Computed values

| formula | symmetry | case | experiment | theory | remark | calculated band gap [eV] |
|---|---|---|---|---|---|---|
| Al2SeS | P-3m1 | - | - | HSE06@PBE | - | 1.9 |
| hexagonal cadmium telluride | P63mc, no. 186 | - | CdTe (P63mc): band gap = 1.47 eV (film, UV-Vis absorption) | r2SCAN+rVV10 | - | 1.2 |
| NbO10SbTa2 | Amm2, no. 38 | - | - | PBE0 | - | 5.2 |
| Al2InSb3 | P1, no. 1 | uniaxial [001] strain of +4.5% | - | r2SCAN0 | - | 2.0 |
| cubic perovskite cesium lead bromide | - | [001], [110] shear strain component = +1.8% | - | HSE06@PBE | - | 1.9 |
| VW2 | Fmmm, no. 69 | - | - | PBEsol | - | 0.0 |
| NiAs-type manganese selenide | - | - | MnSe (NaCl type, Fm-3m): band gap = 2.5 eV | PBE | doubtful: the gap is so narrow that the bands may be crossed or inverted | 0.0 |
| Cs2TaNbO6 | P4/mmm | - | - | PBE | - | 1.4 |
| TiGeSi4N8 | Pm | - | - | GFN1-xTB (tight binding) | - | 1.2 |
| ordered In0.8Ga0.2P | Cm, no. 8 | +3% (010) biaxial strain, out-of-plane dimension fixed | unstrained In0.8Ga0.2P (alloy, F-43m): band gap = 1.54 eV (single crystal, 300 K, direct, absorption) | LDA | - | 0.3 |
| AgZnN | P63/mmc | - | - | PBE | - | 0.0 |
| Ag2Cl3 | R-3c | on the lattice of Ag2Br3 | - | GFN1-xTB (tight binding) | - | 0.0 |
| ordered Cd0.5Zn0.5S0.5Se0.5 | P3m1, no. 156 | - | Cd0.5Zn0.5S0.5Se0.5 (wurtzite, P63mc): band gap = 2.43 eV (film, 300 K, optical transmission) | LDA | - | 0.5 |
| CrMgO4V | Imma, no. 74 | - | - | PBEsol | - | 0.0 |
| wurtzite BP | P63mc | at 2.5 GPa | BP (zinc blende, F-43m) at ambient pressure: band gap = 2.0 eV | r2SCAN | - | 1.1 |
| BaPt2S3 | P41212, no. 92 | +1.6% (001) biaxial strain | - | LDA | - | 0.9 |
| cadmium germanium phosphide (CdGeP2) | R3m, no. 160 | using the PbGeP2 cell parameters | unstrained CdGeP2 (I-42d): band gap = 1.8 eV (0 K) | PBE+D3(BJ) | - | 0.0 |
| NaKMnF4 | I4mm | - | - | PBEsol | doubtful | 0.7 |
| ferric titanate (Fe2TiO5) | Cmc21, no. 36 | uniaxial [100] strain of -3% | Fe2TiO5 (Cmcm): band gap = 2.2 eV (n-type) | revPBE | - | 0.6 |
| Mn2PCl | P3m1 | spins ferromagnetic | - | TPSS | - | 0.0 |
| rock-salt strontium sulfide | Fm-3m, no. 225 | - | band gap = 4.3 eV (rock salt, indirect) | HSE06 | - | 3.5 |
| cubic perovskite cesium lead fluoride | - | - | - | LDA | - | 2.8 |
| ordered Sn0.2Si0.8C | P3m1, no. 156 | - | - | PBE | - | 0.7 |
| Si4Ti2VZr | Pmm2, no. 25 | using the TaTi2VSi4 cell parameters | - | PBEsol | - | 0.0 |
| CoNiRu | P3m1, no. 156 | - | - | PBEsol | - | 0.0 |
| C3Nb2Ta | Immm, no. 71 | uniaxial [001] strain of -2.25% | - | r2SCAN | - | 0.0 |
| ordered MoS0.5Se0.5Te | P3m1, no. 156 | +0.75% (0001) biaxial strain | - | HSE06@PBE | doubtful: the step to a band edge, which was taken from another method's bands, may not hold here | 0.8 |
| AlBN2 | P3m1, no. 156 | - | - | PBE+D3(BJ) | - | 0.0 |
| magnesium antimonate (MgSb2O6) | P42/mnm, no. 136 | - | band gap = 4.05 eV (powder, UV-vis diffuse reflectance) | r2SCAN | - | 2.0 |
| CaHfMoO6 | P312 | - | - | LAK | - | 3.1 |
| BrPTi | P3m1, no. 156 | -0.5% (0001) biaxial strain | - | HSE06 | - | 1.7 |
| lead bromide (PbBr2) | P42/mnm, no. 136 | -0.5% (001) biaxial strain | unstrained PbBr2 (Pnma): band gap = 4.1 eV (8 K, two-photon excitation spectroscopy) | HSE06@PBE | - | 3.2 |